Simulation summary

Q: What does rSCAN give for cubic antiperovskite Ca3SnO?
A: The atomic volume is 22.4 A^3/atom.
As measured, it has a volume of 22.59 Å³/atom (diffraction).

Task: estimate the HSE06 result for orthorhombic Ta2Co2Ir3Rh (space group Fmmm).
Answer: atomic volume 13.7 A^3/atom

Q: What does HSE06 give for tetragonal Mg2PbSiSb4 (space group I-4)?
A: The atomic volume is 33.0 A^3/atom.

Task: estimate the r2SCAN result for Cu2SnTe3 (space group Imm2) (+0.8% biaxial strain in the (001) plane).
Answer: atomic volume 28.9 A^3/atom

Q: What does TPSS give for VNb3 (space group Fm-3m)?
A: The atomic volume is 16.8 A^3/atom.

Q: What does r²SCAN-L give for SiSn (space group P-6m2) (at 1 GPa)?
A: The atomic volume is 26.7 A^3/atom.

Q: What does PET-OMat-S (machine-learned potential) give for trigonal Pd2Fe7 (space group P-31m)?
A: The atomic volume is 12.8 A^3/atom.

Q: What does HSE06 give for orthorhombic RbNaMgZnAs2 (space group Pmm2)?
A: The atomic volume is 26.0 A^3/atom.

Task: estimate the PET-OMAD-S (machine-learned potential) result for monoclinic Cs2K3NaH4F2 (space group C2) ((001) biaxial strain, ε = +1.5%).
Answer: atomic volume 23.1 A^3/atom

Q: What does HSE06 give for monoclinic Sc2Ti4O11 (space group C2/m)?
A: The atomic volume is 11.7 A^3/atom.

Q: What does HSE12s give for monoclinic Nb4AsP3 (space group C2)?
A: The atomic volume is 16.0 A^3/atom.

Q: What does PBEsol give for cubic YScIrNi (space group F-43m)?
A: The atomic volume is 17.5 A^3/atom.

Q: What does r2SCAN give for Cr3Ru (space group Immm)?
A: The atomic volume is 12.0 A^3/atom.

Task: estimate the TM result for orthorhombic BaCaAu4Si4 (space group Cmmm).
Answer: atomic volume 19.5 A^3/atom

Task: estimate the MACE-MPA-0 (machine-learned potential) result for monoclinic SiO2 (space group Cc) ((010) biaxial strain, ε = +1.6%).
Answer: atomic volume 16.4 A^3/atom
In experiments on unstrained SiO2 (Cc), the volume is 14.74 Å³/atom (diffraction).

Task: estimate the HSE06 result for orthorhombic TaVMo2 (space group Cmmm).
Answer: atomic volume 15.4 A^3/atom